Task: estimate the DFT (PBE) result for ilmenite-type ZnSnO3 in R-3.
Answer: calculated band gap Eg 1.28 eV
Experimentally, it has an optical gap of 3.7 eV (at an unstated temperature, by optical absorption).

Q: What does GW (G0W0@PBE) give for wurtzite AlN in P6_3mc, #186?
A: The calculated band gap Eg is 5.65 eV.
When it is measured, the band gap is 6.2 eV (2H, 300 K).